DFT results

With HSE06@PBE, we obtain for the NaMgSb (101) surface (No. 129) (thickness t = 11.8 Å) a theoretical VBM–CBM gap of 1.12 eV. With MS-B86bl, we obtain for the Sc₂AsTe (112̄0) surface (No. 166) (thickness t = 13.8 Å) a near-Fermi-level density of states (DOS, window half-width ≈ 0.2 eV) of 0.492 states/eV per atom. Calculations on a neutral gold-site vacancy in Ti₄AuC₂Sb (No. 187) (relative to the pure elements, supercell of 32 atoms) with r²SCAN+SOC yield a defect formation energy of 1.80 eV. Calculations on a neutral selenium-site vacancy (site 1 of 3) in La₈P₃Se₅ (No. 166) (supercell of 32 atoms) with DFT (LDA) yield a near-Fermi-level density of states (DOS, window half-width ≈ 0.4 eV) of 0.448 states/eV per atom. With HSE12s, we obtain for BiSbIn₂O₆ (No. 146) a theoretical VBM–CBM gap of 4.14 eV. With PET-OMat-S (machine-learned potential), we obtain for the (100) surface of ErNi2Ge2 (I4/mmm) (4.0 Å film) a γ_surf of 1.21 J m-2. With DFT-r2SCAN, we obtain for BaIr₄Si₄ (No. 87) a unit-cell parameter a of 8.821 angstrom and a c lattice constant of 4.079 angstrom. With DFT-r2SCAN, we obtain for substitutional molybdenum on the gallium site in SC16 gallium arsenide (1-in-16 replacement) a cell spin magnetic moment of 2.927 μB and a maximum local spin moment of 2.131 μB. Calculations on Ag7Au2Cu (Pm) with HISS yield a near-Fermi-level density of states (DOS, window half-width ≈ 0.4 eV) of 0.205 states/eV per atom. Calculations on the Au₃Ag (100) surface (No. 139) (thickness t = 4.1 Å) with HISS (remark: doubtful) yield an electron work function of 4.89 eV. Calculations on Sn substituting for Ge in Ac2GeI2 (R-3m) (1 in 7) with rev-vdW-DF2 yield a unit-cell parameter a of 4.657 angstrom, a c lattice constant of 32.88 angstrom, a mean distance between the dopant and its 6 nearest neighbours of 3.287 angstrom and a change in average atomic volume of 0.913 %. With DFT-HSE06, we obtain for the arsenopyrite-type FeAsTe (010) surface (thickness t = 12.1 Å) a theoretical VBM–CBM gap of 1.38 eV. Calculations on substitutional arsenic on the sulfur site (site 4 of 4) in W₃MoS₄Se₂Te₂ (No. 156) (1-in-16 replacement) with rVV10 (remark: doubtful) yield a cell spin magnetic moment of 0.229 μB and a maximum local spin moment of 0.029 μB. Calculations on the FrCrSe₂ (112̄0) surface (No. 160) (thickness t = 7.7 Å) with revTPSS yield an IP of 2.23 eV. Calculations on substitutional platinum on the rhodium site (site 2 of 3) in La₂Rh₄GaAs₃ (No. 21) (1-in-12 replacement) with DFT-r2SCAN yield a near-Fermi-level density of states (DOS, window half-width ≈ 0.4 eV) of 0.636 states/eV per atom. Calculations on SnSi₇Ge₈ (No. 111) with DFT-r2SCAN yield a theoretical largest gap near E_F of 0.662 eV and a theoretical E_gap (HOMO-LUMO) of 0.662 eV. Calculations on the AgIn₄ (001) surface (No. 87) (thickness t = 9.8 Å) with DFT-HSE06 (remark: doubtful: the cells may differ in a second way, such as a distortion that only some of them made, so their differences needn't come from the stated change) yield an electron work function of 3.95 eV. Calculations on the RhCo₄Al₅ (101) surface (No. 123) (thickness t = 11.2 Å) with DFT-HSE06 yield a theoretical VBM–CBM gap of 0.00 eV. With DFT-PBEsol, we obtain for triuranium octoxide (U₃O₈) (No. 65) a heat of formation of -3.14 eV/atom. In experiments on U3O8 (alpha), the formation enthalpy is -3574.8 kJ/mol (298 K). With DFT-r2SCAN, we obtain for substitutional zinc on the tantalum site in B1 tantalum carbide (1-in-27 replacement) a ΔE_sub of 3.41 eV. Calculations on kagome-staircase nickel orthovanadate with HSEsol yield a theoretical largest gap near E_F of 3.478 eV, a theoretical E_gap (HOMO-LUMO) of 3.478 eV and a maximum local spin moment of 1.712 μB. In the lab, it shows a band gap of 2.29 eV (Kagome staircase, single crystal, 300 K, optical absorption) and an ordered moment of 2.4 μB (single crystal, for Ni, 0.1 K, single-crystal neutron diffraction). With DFT-HSE06, we obtain for a (001) film of CdHfF6 (about 8 Å thick, with Br for the outermost F) a theoretical VBM–CBM gap of 4.58 eV. With DD-RSH-CAM, we obtain for Rb2KNbO4 (I-42m) a theoretical largest gap near E_F of 7.253 eV and a theoretical E_gap (HOMO-LUMO) of 7.253 eV. Calculations on V₃MnGa₂C₂ (No. 156) with SevenNet-l3i5 (machine-learned potential) yield a compression modulus of 160 GPa. With DFT-PBEsol, we obtain for a neutral Cu interstitial in Au8CuGe2 (C2/m) (33-atom cell) (remark: doubtful: the cells may differ in a second way, such as a distortion that only some of them made, so their differences needn't come from the stated change) a near-Fermi-level density of states (DOS, window half-width ≈ 0.4 eV) of 0.311 states/eV per atom. With DFT-HSE06, we obtain for the YTaN₂ (112̄0) surface (No. 194) (thickness t = 4.7 Å) a theoretical VBM–CBM gap of 0.00 eV. Calculations on a neutral yttrium antisite on the hafnium site in MgY₂HfO₆ (No. 146) (relative to the pure elements, supercell of 40 atoms) with r²SCAN+D3(BJ)-ATM (remark: doubtful: it includes the strain energy of another functional's geometry) yield a defect formation energy of 3.67 eV. Calculations on a 2D slab of In₂HfSe₃ (No. 11) (layer count 1) with DFT (LDA) yield an IP of 4.36 eV. Calculations on a (110) slab of WCu₄Al₃ (thickness ≈ 8 Å) with DFT-HSE06 yield a theoretical VBM–CBM gap of 0.00 eV. Calculations on Ga₂S₂Se (No. 109) with r²SCAN+D4 yield a theoretical largest gap near E_F of 2.880 eV and a theoretical E_gap (HOMO-LUMO) of 2.880 eV. Calculations on V12Pt3As (Pmmm) with r²SCAN+SOC (remark: doubtful: the average over energy may be far from the value at the Fermi level itself, and can even change the other way) yield a near-Fermi-level density of states (DOS, window half-width ≈ 0.4 eV) of 1.030 states/eV per atom. Calculations on the (110) surface of Co2ZnSi (P4/mmm) (7.6 Å film) with optPBE-vdW yield an electron work function of 4.96 eV.